Calculated properties

## LaZnAuAg in R3m
SevenNet-l3i5 (machine-learned potential) results
bulk modulus: 71 GPa

## sodium tantalate (NaTaO3) in Cmmm, No. 65
DFT-PBEsol results
formation energy: -2.62 eV/atom
experiment: NaTaO3 (orthorhombic perovskite, Pnma): formation enthalpy = -1378 kJ/mol (powder, 298 K, oxide melt solution calorimetry with thermochemical cycle)

## ZnCdSSe in Cm, No. 8, at 1.5 GPa
r2SCAN+D3(BJ)-ATM results
volume: 23.2 Å³/atom

## Sn3Ge2S10 in P-3m1, -0.8% biaxial strain in the (0001) plane
rVV10 results
lowest optical phonon at the zone centre (negative if imaginary): 16.21 cm⁻¹